First-principles data

When Fe5B2Si (space group I4/mcm, no. 140) (+1.5% [001] uniaxial strain) is calculated with RPBE, the theoretical band gap is 0.00 eV. As measured, unstrained Fe5B2Si (I4/mcm) has a band gap of 0 eV (metallic, no gap).
When Nb2CO (space group R-3m, no. 166) is calculated with GGA-PBEsol, the density of states within about 0.2 eV of the Fermi level is 0.301 states/eV per atom and the mean Fermi velocity is 7.087 10⁵ m/s.